Computed values

At the PBEsol level, Ba₂SrCu₃In₉ (Fmm2) shows a volume per atom of 25.1 A^3/atom. According to rev-vdW-DF2, ZrPt2Se6 (C2/m) (-1.2% biaxial strain in the (001) plane) has a volume per atom of 22.3 A^3/atom. At the SevenNet-0 (machine-learned potential) level, IrAsF₆ (R-3) shows a volume per atom of 14.3 A^3/atom. According to PBEsol, Ir2SnPb7 (Cm) (+1% biaxial strain in the (001) plane) has a volume per atom of 25.9 A^3/atom. According to PBEsol, CoNi₄Al₅ (P3m1) has a volume per atom of 12.5 A^3/atom. According to PBEsol, YHfNO₂ (I2₁2₁2₁) (at 5 GPa) has a volume per atom of 12.5 A^3/atom. At the r2SCAN level, PbGe₄Se₃Te₂ (I4mm) shows a volume per atom of 26.6 A^3/atom. Experiment gives CuSbS2 (Pnma) a volume of 20.69 Å³/atom (diffraction). According to r2SCAN+D3(BJ), chalcostibite copper antimony disulfide has a volume per atom of 20.4 A^3/atom. At the GAM level, TiV₃C₃ (R3m) ((0001) in-plane biaxial strain of +1.5%) shows a volume per atom of 10.2 A^3/atom. According to r2SCAN, UFe4Si4 (I4/m) (+2.4% biaxial strain in the (001) plane) (remark: not the ground state; doubtful) has a volume per atom of 14.7 A^3/atom. At the MACE-MPA-0 (machine-learned potential) level, W₂Ta₃Ni (P4/mmm) shows a volume per atom of 16.3 A^3/atom. According to r2SCAN, Ti₂FeCu₉ (P4/mmm) (remark: doubtful) has a volume per atom of 12.7 A^3/atom. At the PBEsol level, ZrNi₂Cu (I4/mmm) shows a volume per atom of 13.1 A^3/atom. According to r2SCAN, PtCu₆ (R-3) has a volume per atom of 12.1 A^3/atom. According to PBEsol, SrCaB₄C₄ (P4/nbm) has a volume per atom of 11.0 A^3/atom. At the LDA level, Co₄Al₃Si (P4/mmm) (at 10 GPa) (remark: doubtful) shows a volume per atom of 10.3 A^3/atom. At the PBEsol level, CaNi₄O₈ (R-3m) shows a volume per atom of 11.7 A^3/atom. At the MS1 level, Na2ZrSeO6 (R-3) (+1% biaxial strain in the (0001) plane) shows a volume per atom of 11.3 A^3/atom. According to r2SCAN+D3(BJ), TaNb₂Se₆H₃ (Cm) (ordered Cm structure with 67% unlike-atom pairs) has a volume per atom of 16.8 A^3/atom. According to r2SCAN, ScNiTiSi2 (C2/m) has a volume per atom of 14.9 A^3/atom. According to HISS, LuHgPb (P6₃/mmc) (remark: doubtful: the cell's symmetry or starting geometry may have kept it from a lower structure) has a volume per atom of 25.4 A^3/atom. According to r2SCAN, CsRb₃Ir₂Sb₄ (Amm2) has a volume per atom of 39.3 A^3/atom. According to PBEsol, Mn6S4SeTe (Cm) (+1% uniaxial strain along [001]) (remark: not the ground state) has a volume per atom of 22.3 A^3/atom. In experiments on RbVBr3 (P63/mmc), the volume is 29.85 Å³/atom (diffraction). According to MACE-MPA-0 (machine-learned potential), RbVBr₃ (P6₃/mmc) has a volume per atom of 32.8 A^3/atom. Measurements on C13H6F3I2N (P212121) at ambient pressure find a volume of 13.91 Å³/atom (120 K, diffraction). At the LDA level, C₁₃H₆F₃I₂N (P2₁2₁2₁) (at 6 GPa) shows a volume per atom of 10.3 A^3/atom. According to HSEsol, La4Ru4AlGa (C2) has a volume per atom of 21.4 A^3/atom. At the EAM (force field) level, Fe₃Co₄Pd (Pm) shows a volume per atom of 11.7 A^3/atom. According to HSE06, CaTiH₄ (R-3m) has a volume per atom of 9.3 A^3/atom. At the PET-OMat-S (machine-learned potential) level, HgIn₄P₄Te (R3m) shows a volume per atom of 28.2 A^3/atom. As measured, USiS (P4/nmm) has a volume of 19.59 Å³/atom (diffraction). At the rVV10 level, USiS (P4/nmm) shows a volume per atom of 19.9 A^3/atom. At the r2SCAN level, B2 IrAl (Pm-3m) (at 8 GPa) shows a volume per atom of 13.0 A^3/atom. According to MACE-MPA-0 (machine-learned potential), Co₂Ag₃Al₂ (C2/m) ((001) in-plane biaxial strain of -1.6%) has a volume per atom of 14.6 A^3/atom.